compound	symmetry	system	method	remark	result	experiment
MgMoN2	P63/mmc, no. 194	hafnium incorporated on the molybdenum sublattice (Hf_{Mo}), 1/8 substitution	PBEsol+DMFT	-	largest persistent d-electron local moment in the paramagnet 0.105 μB; max. d-shell μ_inst 1.672 μB	-
MgZr3Sc3Sn	Pm, no. 6	-	HISS	-	computed band gap 0.00 eV	-
SrPd2ZnAl	I-4m2, no. 119	-	hybrid DFT (HSE06)	-	average DOS within approximately ±0.2 eV of the Fermi level 0.352 states/eV per atom	-
HfZrSbAs	P-3m1, no. 164	-	DFT (PBEsol)	-	formation energy per atom -0.95 eV/atom	-
Co2Ge3O8	C2/m, no. 12	-	rigid-ion Morse (force field)	without LO-TO splitting	ω_max(Γ) 894 cm^-1	-
CaV2O6	C2/m, no. 12	-	DFT (r2SCAN)	-	a 10.14 Å; unit-cell edge length b 3.636 Å; unit-cell edge length c 7.131 Å	a = 10.063, b = 3.674, c = 7.04 Å (powder, synchrotron X-ray diffraction, on the paper's own axes)
Cu3IrIn8	Pm-3m	-	hybrid DFT (HSE06)	doubtful	vt (polycrystal) 2.010 km/s; θD^el 240.8 K	-
Ce2NiGa10	I4/mmm, no. 139	neutral gallium vacancy defect (Vac_{Ga}) (site 1 of 4), periodic cell with 26 atoms	DFT (PBEsol)	-	average DOS within approximately ±0.4 eV of the Fermi level 1.595 states/eV per atom; largest atomic spin magnetic moment 0.564 μB	-
La2Co2GeSi	P4mm, no. 99	-	DFT (r2SCAN)	-	elastic constant C13 37.70 GPa; elastic constant C33 52.82 GPa; elastic constant C44 21.59 GPa; largest atomic spin magnetic moment 0.758 μB; VRH Poisson's ratio 0.256; polycrystalline longitudinal elastic wave velocity vl 3.764 km/s	-
Ba3Sr3Ir3AlGa2	Cm	-	DFT (PBEsol)	-	average DOS within approximately ±0.4 eV of the Fermi level 0.837 states/eV per atom; Hill-averaged shear modulus GH 6.67 GPa; E_Hill 18.31 GPa; highest zone-center phonon frequency of the computed cell 319.3 cm^-1; energy of mixing ΔE_mix (reference states: BaSrIrGa and BaSrIrAl, both in space group R3m) -1.139 meV atom⁻¹; VRH Poisson's ratio 0.372	-
Sr2SnRuO6	C2/m, no. 12	-	SevenNet-l3i5 (machine-learned potential)	-	formation energy per atom -1.96 eV/atom	-
TaW3SSe7	Cm, no. 8	-	optB88-vdW	-	average DOS within approximately ±0.4 eV of the Fermi level 0.277 states/eV per atom	-
Mg2Zn6S7Se	Cm	neutral Mg vacancy (site 1 of 2), 32-atom cell, from the pure elements	DFT (r2SCAN)	-	energy of formation 5.94 eV	-
Nb3In	P4/mmm	neutral Nb vacancy (14-fold site), 32-atom cell	DFT (r2SCAN)	-	average DOS within approximately ±0.4 eV of the Fermi level 0.678 states/eV per atom	-
Sr2CaP2O8	R-3m, no. 166	germanium incorporated on the phosphorus sublattice (Ge_{P}), 1/8 substitution	PET-OMat-S (machine-learned potential)	-	substitution energy E_sub 4.37 eV	-
CsKPdH2	I4mm, no. 107	-	DFT (PBEsol)	-	lowest zone-centre optic mode frequency (negative when imaginary) 41.48 cm^-1	-